Calculations on ScZr3N5 (Cm) (no spin) with r²SCAN yield a calculated least direct gap of 1.42 eV. Calculations on AgZn2InSe4 (I-4) with HSE06 yield a calculated least direct gap of 1.44 eV. With HSE06, we obtain for Y3Al5O12 (Pm) a calculated least direct gap of 6.75 eV and a calculated band gap with spin-orbit coupling of 6.75 eV. In the lab, Y3Al5O12 (Ia-3d) shows a band gap of 6.5 eV and an optical gap of 6.9 eV (295 K, host exciton peak). Calculations on VSBr (P2_1/m) with HSE06 yield a calculated least direct gap of 1.31 eV. Calculations on Ba2In2SnN4 (C2/c) (without spin polarization) with r²SCAN yield a calculated least direct gap of 1.51 eV. Calculations on Sc3InN4 (P-3m1) with r²SCAN yield a calculated least direct gap of 0.59 eV. With HSE06, we obtain for MgZn3O4 (I4/mmm) a calculated least direct gap of 4.36 eV. Experimentally, Mg0.25Zn0.75O (alloy, wurtzite, P63mc) has a band gap of 3.8 eV (film, 300 K, optical absorption). Calculations on Cu2ReCl6 (P-3) with HSE06 yield a calculated least direct gap of 2.28 eV. With HSE06, we obtain for SrSc12S19 (P6_3/mmc) a calculated least direct gap of 2.34 eV. Calculations on BeB2C2 (Pmmn) with HSE06 yield a calculated least direct gap of 1.65 eV. Calculations on AgSbSe (Pbca) with r2SCAN+rVV10 yield a calculated least direct gap of 0.43 eV. With r²SCAN, we obtain for GdIrO3 (Pnma) a calculated least direct gap of 1.33 eV. Calculations on RuPoBr6 (P-1) with HSE06+D3 yield a calculated least direct gap of 1.44 eV and a density of 5.41 g/cm³. Calculations on AlSnF7 (P3121) with HSE06 yield a calculated least direct gap of 7.18 eV. With r2SCAN+rVV10, we obtain for TiO2(CO2) (R-3m) a calculated least direct gap of 3.31 eV. With HSE06, we obtain for CsMnP (P4/nmm) a calculated least direct gap of 1.55 eV.